DFT results

- PtCo5Al6 (space group Cmmm), at 8 GPa: r2SCAN lattice constant a 4.005 Å, lattice constant b 12.02 Å, lattice constant c 5.706 Å, density 7.881 g/cm³, mean distance to the nearest neighbour 2.414 Å, shortest distance from Co to its first shell of neighbours 2.396 Å
- rhombohedral BiBaO3, -1% uniaxial strain along [0001]: HSE06 lattice constant a 6.192 Å, lattice constant c 14.78 Å, density 8.003 g/cm³, mean distance to the nearest neighbour 2.249 Å, shortest distance from Bi to its first shell of neighbours 2.109 Å, longest distance from Bi to its first shell of neighbours 2.302 Å; vs experiment: unstrained BiBaO3 (R-3): a = 6.179, c = 15.039 Å (diffraction); unstrained BiBaO3 (orthorhombic): density 7.88 g/cm³
- PdTi5 (space group P4/mmm), +1.6% uniaxial strain along [001]: r2SCAN lattice constant a 2.901 Å, lattice constant c 11.96 Å, density 5.703 g/cm³, mean distance to the nearest neighbour 2.825 Å, shortest distance from Pd to its first shell of neighbours 2.782 Å, longest distance from Pd to its first shell of neighbours 2.901 Å
- Pb2La2ZnW2O12 (space group R-3): PBEsol lattice constant a 5.648 Å, lattice constant c 26.71 Å, density 8.892 g/cm³, mean distance to the nearest neighbour 2.050 Å
- GeSe (space group P6_3/mmc), at 1 GPa: r2SCAN lattice constant a 3.867 Å, lattice constant c 6.911 Å, density 5.626 g/cm³, mean distance to the nearest neighbour 2.823 Å, shortest distance from Ge to its first shell of neighbours 2.823 Å, longest distance from Ge to its first shell of neighbours 2.823 Å; vs experiment: GeSe (orthorhombic, Pnma) at ambient pressure: density 5.6 g/cm³ (298 K)
- NiAgS2 (space group P6_3/mmc): r2SCAN lattice constant a 3.360 Å, lattice constant c 14.28 Å, density 5.488 g/cm³, mean distance to the nearest neighbour 2.303 Å, shortest distance from Ag to its first shell of neighbours 2.375 Å, longest distance from Ag to its first shell of neighbours 2.375 Å
- IrLi2Br2Cl4 (space group P-1): r2SCAN+D3(BJ) lattice constant a 6.198 Å, lattice constant b 6.282 Å, lattice constant c 6.681 Å, density 4.368 g/cm³, mean distance to the nearest neighbour 2.393 Å, shortest distance from Br to its first shell of neighbours 2.457 Å
- NiCoCaGe2 (space group I-4m2), -1% biaxial strain in the (001) plane: PBEsol lattice constant a 3.924 Å, lattice constant c 10.22 Å, density 6.393 g/cm³, mean distance to the nearest neighbour 2.471 Å, shortest distance from Ca to its first shell of neighbours 3.071 Å, longest distance from Ca to its first shell of neighbours 3.222 Å
- V2MgSr3O9 (space group P-3m1): PBE+U lattice constant a 5.536 Å, lattice constant c 6.808 Å
- tetragonal CHN (space group I4mm), at 2 GPa: HSE06+D3 lattice constant a 4.043 Å, lattice constant c 4.189 Å, density 1.310 g/cm³, mean distance to the nearest neighbour 1.105 Å, shortest distance from H to its first shell of neighbours 1.083 Å, longest distance from H to its first shell of neighbours 1.083 Å; vs experiment: CHN (phase I (tetragonal, high-temperature), I4mm) at ambient pressure: a = 4.63, c = 4.34 Å (diffraction)
- C10H10Br2N2Pd (space group C2/m), -1% biaxial strain in the (100) plane: r2SCAN+rVV10 lattice constant a 7.472 Å, lattice constant b 14.47 Å, lattice constant c 5.393 Å, density 2.425 g/cm³, mean distance to the nearest neighbour 1.252 Å, shortest distance from H to its first shell of neighbours 1.082 Å
- VCuO3 (space group Im-3): r2SCAN lattice constant a 7.213 Å, density 5.752 g/cm³, mean distance to the nearest neighbour 1.941 Å, shortest distance from V to its first shell of neighbours 1.900 Å, longest distance from V to its first shell of neighbours 1.900 Å; vs experiment: a = 7.248 Å (polycrystal)
- T′-type Ni2La3O6, -1.2% biaxial strain in the (001) plane: r2SCAN lattice constant a 3.885 Å, lattice constant c 19.66 Å, density 7.054 g/cm³, mean distance to the nearest neighbour 2.143 Å, shortest distance from La to its first shell of neighbours 2.342 Å, longest distance from La to its first shell of neighbours 2.545 Å; vs experiment: unstrained Ni2La3O6 (I4/mmm): a = 3.969, c = 19.315 Å (298 K, diffraction)
- Ti2HfN3 (space group C2/m), +1% biaxial strain in the (010) plane: r2SCAN lattice constant a 9.812 Å, lattice constant b 4.329 Å, lattice constant c 6.222 Å, density 8.367 g/cm³, mean distance to the nearest neighbour 2.128 Å, shortest distance from Ti to its first shell of neighbours 2.084 Å
- ZnCoSr3O6 (space group R-3c), no spin: r2SCAN lattice constant a 9.513 Å, lattice constant c 10.82 Å, density 5.678 g/cm³, mean distance to the nearest neighbour 2.094 Å; vs experiment: ZnCoSr3O6 (K4CdCl6 type, R-3c): a = 9.552, c = 10.888 Å
- WNb2HfO10 (space group P4), at 10 GPa: HSE06 lattice constant a 6.633 Å, lattice constant c 3.898 Å, density 6.856 g/cm³, mean distance to the nearest neighbour 1.825 Å, mean distance from the Nb site to its 4 nearest neighbours 1.833 Å